GeSe (Pnma) was studied in r2SCAN+D4, where its electron effective mass for density of states calculations equals 0.57 m_0, its minimum CB to CB+1 separation ΔE$_{min}$ around the CBM equals 1.04 eV, its lightest principal electron mass equals 0.11 m_0, its effective electron mass m$_{n}$* in the direction of largest mass equals 1.57 m_0, its energy separation to the next conduction band at the CBM equals 1.35 eV and its hole DOS mass equals 1.00 m_0.
half-Heusler BiLuNi (F$\bar{4}$3m) was studied in r2SCAN+rVV10, where its density equals 11.64 g cm⁻³, its energy relative to the most stable decomposition products equals -90 meV/atom and its cohesive energy equals 4.72 eV atom⁻¹.
Within r2SCAN, Heusler GeMnRh$_{2}$ (Fm$\bar{3}$m) is found to have a mean atomic volume of 13.8 Å3/atom.
Within r2SCAN, NaLiAuIn (F-43m) is found to have a mean atomic volume of 19.1 Å3/atom.
beryllium (Be) (Pm$\bar{3}$n) was studied in r2SCAN, where its mean atomic volume equals 8.1 Å3/atom. When Be (P63/mmc) is measured, the volume is 8.11 Å³/atom (diffraction).
SrOs2O6 (C2/m) was studied in r2SCAN, where its density equals 7.64 g cm⁻³ and its cohesive energy equals 5.56 eV atom⁻¹.
Within linear response in PBEsol, PtSi$_{3}$Sr (I4mm) is found to have a λ of 0.44.
Within HSE06, AgNO$_{3}$·H$_{2}$O (C2) is found to have a calculated E$_{g}$^dir of 4.10 eV.
Within r2SCAN, C$_{2}$HN$_{3}$ (Cmc2$_{1}$) is found to have a density of 3.22 g cm⁻³, an energy relative to the most stable decomposition products of 336 meV/atom and a cohesive energy of 5.07 eV atom⁻¹.
Au$_{3}$NbSe$_{4}$ (P$\bar{4}$3m) was studied in r2SCAN+rVV10, where its static k value equals 8.7.
Within r2SCAN+rVV10, from the optical spectrum, rock salt tin antimonide is found to have a conduction-electron plasma energy of 8.78 eV.
Within r2SCAN, Rb2CuInH4 (Amm2) is found to have a formation energy per atom of 0.04 eV atom⁻¹.
Within r2SCAN+D4, Br$_{4}$HfTi (Pmmn) is found to have a total magnetic moment per atom of 0.00 Bohr magnetons per atom.
Within r2SCAN+rVV10, Cl$_{4}$KNa$_{3}$ (Pm$\bar{3}$m) (remark: without LO-TO splitting) is found to have a highest optical phonon frequency at Γ of 259 cm^-1.
LiTmO2 (I41/amd) was studied in r2SCAN (remark: without LO-TO splitting), where its highest optical phonon frequency at Γ equals 526 cm^-1.
B$_{2}$LaRu$_{3}$ (P6/mmm) was studied in r2SCAN, where its mean atomic volume equals 13.6 Å3/atom. When B2LaRu3 (P6/mmm) is measured, the volume is 13.63 Å³/atom (diffraction).